Task: estimate the DFT-PBEsol result for ordered Hf$_{0.6}$Zr$_{0.4}$N (C2/m).
Answer: DOS near E$_{F}$ (about ±0.2 eV) 0.329 states/eV per atom

Task: estimate the MACE-MPA-0 (machine-learned potential) result for hafnium niobium oxide (HfNb$_{3}$O$_{8}$) (Pmmm).
Answer: lowest optical-branch frequency at the BZ center (negative for an imaginary mode) 33.68 cm^-1

Task: estimate the DFT-r2SCAN result for calcium iron tantalum oxide (CaFe$_{2}$Ta$_{2}$O$_{9}$) (Cmc2$_{1}$).
Answer: net magnetic moment μ 0.00 μB per atom

Q: What does HSEsol give for sodium calcium indium phosphide (NaCaIn$_{3}$P$_{4}$) (P-43m) (at the lattice parameters of NaSrIn$_{3}$P$_{4}$)?
A: The calculated bandgap energy is 0.84 eV.

Q: What does WC give for ordered Ge$_{0.25}$Si$_{0.75}$O$_{2}$ (C2) (+0.8% (001) biaxial strain)?
A: The CBM effective mass is 0.66 m_e.

Task: estimate the DFT-r2SCAN result for PtAl3 (R-3m) (on the lattice of NiAl3).
Answer: DOS near E$_{F}$ (about ±0.2 eV) 0.284 states/eV per atom and average Fermi velocity 7.977 10⁵ m/s

Task: estimate the DFT-r2SCAN result for an isolated sheet of ZrTe$_{2}$I$_{2}$.
Answer: formation energy -0.94 eV atom⁻¹

Q: What does DFT-PBEsol give for niobium vanadium molybdenum selenide (NbV$_{2}$MoSe$_{6}$) (R3)?
A: The net magnetic moment μ is 0.12 μB per atom.

Task: estimate the DFT-PBE result for hcp Zn (P63/mmc) (at 5 GPa).
Answer: DOS near E$_{F}$ (about ±0.2 eV) 0.189 states/eV per atom

Q: What does DFT-PBE give for Sc2TaSbN4 (P-6m2)?
A: The length of lattice vector a is 3.152 Å, the c is 11.13 Å, the mass density is 7.781 g/cm3 and the mean nearest-neighbour distance is 2.254 Å.

Task: estimate the DFT-PBEsol result for ordered PbTe$_{0.5}$S$_{0.5}$ (Fmmm).
Answer: DOS near E$_{F}$ (about ±0.2 eV) 0.310 states/eV per atom

As measured, Sr2Nb2O7 (Cmc21) has a = 3.933, b = 26.726, c = 5.683 Å (on the paper's own axes). As measured, unstrained Sr2Nb2O7 (Cmc21) has a density of 5.1 g/cm³ (X-ray density).
Task: estimate the DFT-r2SCAN result for Sr2Nb2O7 (Cmc21) (-1.5% biaxial strain in the (100) plane).
Answer: length of lattice vector a 4.000 Å, lattice constant b 26.50 Å, c 5.651 Å, mass density 5.246 g/cm3, mean nearest-neighbour distance 2.011 Å and shortest center-to-vertex distance in the Nb coordination polyhedron 1.813 Å

In the lab, CaCd2As2 (P-3m1) shows a volume of 23.99 Å³/atom (diffraction).
Q: What does PET-MAD-S 1.6 (machine-learned potential) give for calcium cadmium arsenide (CaCd$_{2}$As$_{2}$) (P-3m1)?
A: The volume per atom is 24.2 Å3/atom.

Q: What does PBE+U give for K14Ni2O9 (P1)?
A: The formation energy is -1.24 eV atom⁻¹.

Task: estimate the PET-MAD-S 1.6 (machine-learned potential) result for ordered KPbP$_{0.5}$Sb$_{0.5}$ (P3m1) (remark: without LO-TO splitting).
Answer: highest phonon wavenumber at q = 0 (without LO–TO splitting) 238 cm^-1

Task: estimate the revTPSS result for PdCoSi4 (R-3m) (at 10 GPa).
Answer: DOS near E$_{F}$ (about ±0.2 eV) 0.175 states/eV per atom

Task: estimate the DFT-PBE result for titanium orthosilicate (F-43m) (remark: doubtful).
Answer: directional harmonic mean hole mass ⟨1/m$_{h}$*⟩⁻¹ 1.659 m_e

Task: estimate the DFT-r2SCAN result for the Eu-Hg-In compound Eu$_{2}$HgIn (Fm-3m).
Answer: volume per atom 29.6 Å3/atom

Q: What does DFT-PBE give for cesium vanadium bromide (CsVBr$_{3}$) (P6$_{3}$/mmc) (ferromagnetic (0001) planes stacked antiferromagnetically) (remark: doubtful: it includes the strain energy of another functional's geometry)?
A: The energy relative to the ferromagnetically initialized configuration is -111.2 meV per V atom.

Experimentally, MnP (Pnma) has a saturation moment per atom of 0.645 μB (0 K).
Q: What does DFT-r2SCAN give for manganese phosphide (P6$_{3}$/mmc) (remark: not the ground state)?
A: The net magnetic moment μ is 1.14 μB per atom.

Task: estimate the DFT-PBE result for Si$_{2}$CGe (R3m) (+0.8% (0001) biaxial strain).
Answer: DOS near E$_{F}$ (about ±0.2 eV) 0.204 states/eV per atom and ⟨σ$_{∥}$⟩ (tension positive) 0.819 GPa

Q: What does PET-MAD-S 1.6 (machine-learned potential) give for tungsten vanadium carbide (WVC$_{2}$) (Pmm2)?
A: The formation energy is -0.30 eV atom⁻¹.

Q: What does PBE+D3(BJ) give for germanium carbide (R-3m) (at 6 GPa) (remark: doubtful: the gap is so narrow that the bands may be inverted)?
A: The directional harmonic mean hole mass ⟨1/m$_{h}$*⟩⁻¹ is 0.742 m_e.

Task: estimate the DFT-PBEsol result for scandium pyrogermanate (Fd-3m) (-0.8% (111) biaxial strain).
Answer: length of lattice vector a 9.591 Å, mass density 5.228 g/cm3, mean nearest-neighbour distance 1.929 Å, shortest center-to-vertex distance in the Ge coordination polyhedron 1.871 Å, d$_{max}$ from Ge to its first coordination shell 1.892 Å and (111) out-of-plane strain 0.647 %